Computed values

With rSCAN, we obtain for cubic Fe4N in #221 (remark: doubtful) an atomic volume of 11 Å³ per atom. As measured, Fe4N (P-43m) has a volume of 10.89 Å³/atom (diffraction).